[PBE+SOC] tetragonal RbSrBr2I (space group P4/mmm): volume per atom = 46.6 Å³/atom
[r2SCAN] L12 ZrIr3, +1% biaxial strain in the (001) plane: volume per atom = 15.7 Å³/atom [observed: unstrained ZrIr3 (Pm-3m): volume 15.29 Å³/atom (diffraction)]
[PET-MAD-S 1.6 (machine-learned potential)] orthorhombic TiPtSi (space group Pnma): volume per atom = 14.8 Å³/atom
[PBEsol] monoclinic Mg2SiGeO6 (space group Cm): volume per atom = 10.5 Å³/atom
[SCAN] rhombohedral TaVWC2 (space group R3m): volume per atom = 11.3 Å³/atom
[SevenNet-0 (machine-learned potential)] trigonal K3CuCr2O8 (space group P-3m1): volume per atom = 15.5 Å³/atom
[GFN1-xTB (tight binding)] 3R-WS2 (space group R3m), -1.6% uniaxial strain along [11-20]: volume per atom = 16.8 Å³/atom [observed: unstrained WS2 (R3m): volume 17.74 Å³/atom (diffraction)]
[PBE] tetragonal In3NSb2 (space group I-4m2): volume per atom = 28.2 Å³/atom
[rigid-ion Morse (force field)] Co2CrFe3O8 (space group R-3m), +0.75% biaxial strain in the (0001) plane: volume per atom = 10.5 Å³/atom
[PBE] tetragonal Tl6Sb5Bi (space group P-4m2), -1% uniaxial strain along [100]: volume per atom = 39.7 Å³/atom
[PET-OMat-S (machine-learned potential)] orthorhombic ordered InP0.25As0.75 (space group Pmm2): volume per atom = 28.8 Å³/atom
[LDA] monoclinic HfCl4 (space group P2/c): volume per atom = 24.7 Å³/atom [observed: volume 27.35 Å³/atom (diffraction)]